DFT results

We ran r2SCAN on a sheet of ZrNI (on the lattice of UNI) and found that its EA is 4.59 eV.
We ran PET-OMat-S (machine-learned potential) on WCrNi (Imma) and found that its G_Hill is 109.0 GPa, its modulus of elasticity (Hill average) is 285.8 GPa, its Poisson's ratio (Voigt–Reuss–Hill average) is 0.310, its longitudinal sound speed in the polycrystalline material is 5.545 km s⁻¹, its transverse wave speed cT in a polycrystalline solid is 2.907 km s⁻¹ and its ΘD (elastic) is 415.6 K.
We ran r2SCAN on V2WSiGe5 (P1) and found that its calculated band gap is 0.00 eV.
When tetragonal CrTaF6 (P4/mmm, tetragonal) (P4/mmm-type order, 67% pairs of dissimilar atoms) is calculated with r2SCAN, the net spin moment is 0.38 Bohr magnetons per atom.
When monoclinic C6H6BrN (P2_1/m, monoclinic) (at a pressure of 1.5 GPa) is calculated with rVV10 (remark: without LO-TO splitting), the highest Γ-point phonon frequency is 3140 1/cm.
We ran r2SCAN on Hg5Al2 (C2/c) and found that its volume is 23.2 A^3/atom.
When trigonal V2Pt2Se7Te (P3m1, trigonal) (non-spin-polarized) is calculated with HSE06+D3(BJ), the near-Fermi-level density of states (DOS, window half-width ≈ 0.4 eV) is 0.345 states/eV per atom.
When trigonal PtCu2Al3 (P-3m1, trigonal) is calculated with optB86b-vdW, the near-Fermi-level density of states (DOS, window half-width ≈ 0.2 eV) is 0.237 states/eV per atom.
When Co5PdNi2 (R3m) (at 15 GPa) is calculated with MACE-MPA-0 (machine-learned potential), the volume is 10.9 A^3/atom.
We ran WC on rhombohedral CsICl6 (R-3, rhombohedral) and found that its median optical transition energy is 4.721 eV.
When monoclinic MgHfZnCd (Cm, monoclinic) is calculated with SG4 (remark: doubtful: it includes the strain energy of another functional's geometry), the formation energy per atom is -0.09 eV per atom.
When VClBr3 (Pmn21) (at 1 GPa) is calculated with LDA, the near-Fermi-level density of states (DOS, window half-width ≈ 0.2 eV) is 0.912 states/eV per atom, the electron spin polarization in an energy window around EF is 100 % and the maximum local spin moment is 1.045 μB.
We ran PET-OMAD-S (machine-learned potential) on In2GaBAs4 (I-42m) and found that its incompressibility is 68 GPa.
When C6H7NSe3 (P21/m) is calculated with r2SCAN+D3(BJ) (remark: doubtful), the hole eff. mass (directional harmonic avg.) is 1.175 m₀.
When hexagonal Y3Mn2In3 (P-62m, hexagonal) is calculated with HSE06 (remark: doubtful), the volume is 25.3 A^3/atom.
We ran HSE06+D3(BJ) on rhombohedral CS2 (R-3c, rhombohedral) (remark: doubtful: it includes the strain energy of another functional's geometry) and found that its formation energy per atom is 0.28 eV per atom.
We ran BLYP on tetragonal BaAgPTe4 (I-4, tetragonal) and found that its calculated band gap is 0.59 eV.
We ran PET-OMat-S (machine-learned potential) on orthorhombic Nb2WIrO8 (Imm2, orthorhombic) and found that its incompressibility is 212 GPa.
We ran rVV10 on trigonal Hf2TaS5Te (P3m1, trigonal) ((0001)-plane biaxial strain: +1.6%, cell clamped out of plane) (remark: doubtful) and found that its strain energy Es is 5.727 meV per atom.
When 1:2 ordered perovskite Ba3MgTa2O9 (at a pressure of 6 GPa) is calculated with HSE06, the volume is 13.1 A^3/atom. As measured, Ba3MgTa2O9 (P-3m1) at ambient pressure has a volume of 13.65 Å³/atom (diffraction).
We ran r2SCAN+rVV10 on monoclinic HfSnPt2S8 (C2/m, monoclinic) (in the unit cell of HfSnPt2Se8) and found that its average nearest-neighbor distance ⟨dNN⟩ is 2.510 Å and its average nearest-neighbor distance at the 3-coordinate S site is 2.521 Å.
When MnTe2 (C2/m) is calculated with r2SCAN+rVV10, the near-Fermi-level density of states (DOS, window half-width ≈ 0.4 eV) is 0.378 states/eV per atom, the electron spin polarization in an energy window around EF is 61.66 % and the maximum local spin moment is 3.570 μB. Experiment gives MnTe2 (pyrite, Pa-3) an ordered moment of 5 μB (for Mn).
When rhombohedral NaAg2YCl6 (R3, rhombohedral) is calculated with r2SCAN, the formation energy per atom is -1.73 eV per atom.
We ran PBEsol on tetragonal K2NaZrOF5 (I4mm, tetragonal) and found that its CBM effective mass is 0.57 m₀.
We ran HSE06 on Y4SnPTe2 (P2/m) and found that its calculated band gap is 0.00 eV.
When orthorhombic Ti3Pt3Ge2Si (Imm2, orthorhombic) (ε_biax = -0.8% in the (001) plane) is calculated with WC, the calculated band gap is 0.86 eV.
We ran B3LYP on ScGaN2 (Cm) and found that its calculated band gap is 2.42 eV.
We ran PBEsol on C40 TiSi2 (P6222) (+0.5% uniaxial strain along [1-100]) and found that its volume is 13.9 A^3/atom. In the lab, unstrained TiSi2 (Fddd) shows a volume of 14.14 Å³/atom (diffraction).
We ran LDA on tetragonal Ru2RhAl (P4/mmm, tetragonal) and found that its formation energy per atom is -0.10 eV per atom.
When orthorhombic Y2Sc2InN5 (Immm, orthorhombic) is calculated with r2SCAN, the volume is 13.0 A^3/atom.
When tetragonal Sc5Ag4In (P4/mmm, tetragonal) is calculated with SevenNet-l3i5 (machine-learned potential), the single-crystal elastic constant C44 is 29.13 GPa, the Poisson's ratio (Voigt–Reuss–Hill average) is 0.374, the longitudinal sound speed in the polycrystalline material is 3.908 km s⁻¹, the transverse wave speed cT in a polycrystalline solid is 1.755 km s⁻¹ and the ΘD (elastic) is 213.8 K.
When monoclinic Cs2U2O7 (C2/m, monoclinic) is calculated with B3PW91, the calculated band gap is 3.74 eV.